First-principles data

Task: estimate the r2SCAN+D3(BJ)-ATM result for the v_Se^{×} defect (site 1 of 5) in HfZr4Se10 (C2/m, monoclinic) (30-atom cell) (remark: doubtful: the moment doesn't fit the electron count, so bands are partly filled on this k-mesh).
Answer: computed widest gap in the density of states around E_F 0.867 eV and computed ε(lowest unoccupied) − ε(highest occupied) 0.000 eV

Q: What does MS0 give for the In_Al defect (next to 2 As and 2 P) in Ga2AlP2As (Pmm2, orthorhombic) (1 in 4)?
A: The computed widest gap in the density of states around E_F is 1.768 eV and the computed ε(lowest unoccupied) − ε(highest occupied) is 1.768 eV.

Task: estimate the hybrid DFT (HSE06) result for the Tl_Ga defect in chalcopyrite CuGaSe2 (I-42d, tetragonal) (6.25% Tl).
Answer: computed widest gap in the density of states around E_F 1.230 eV and computed ε(lowest unoccupied) − ε(highest occupied) 1.230 eV
As measured, undoped CuGaSe2 (I-42d) has a band gap of 1.68 eV (bulk).

Q: What does hybrid DFT (HSE06) give for RbAu3Si (R3, rhombohedral)?
A: The computed widest gap in the density of states around E_F is 0.264 eV and the computed ε(lowest unoccupied) − ε(highest occupied) is 0.264 eV.

Q: What does DFT (PBEsol) give for the Ir_Ta defect (3-fold site) in Ba5Ta4O15 (P-3m1, trigonal) (1 in 4)?
A: The computed widest gap in the density of states around E_F is 1.117 eV and the computed ε(lowest unoccupied) − ε(highest occupied) is 0.000 eV.
In the lab, Ba5Ta4O15 (P-3m1) shows an optical gap of 4.06 eV (undoped).

Q: What does hybrid DFT (HSE06) give for the P_Ge defect in cristobalite-type GeO2 (P41212, tetragonal) (1 in 8)?
A: The computed widest gap in the density of states around E_F is 5.111 eV and the computed ε(lowest unoccupied) − ε(highest occupied) is 0.000 eV.
In the lab, undoped GeO2 (rutile, P42/mnm) shows a band gap of 4.68 eV (10 K, optical absorption).

Task: estimate the sX-LDA result for In3AlP2As2 (P3m1).
Answer: computed widest gap in the density of states around E_F 0.727 eV and computed ε(lowest unoccupied) − ε(highest occupied) 0.727 eV

Task: estimate the HISS result for Pb7Se3Te4 (Cm, monoclinic).
Answer: computed widest gap in the density of states around E_F 0.937 eV and computed ε(lowest unoccupied) − ε(highest occupied) 0.937 eV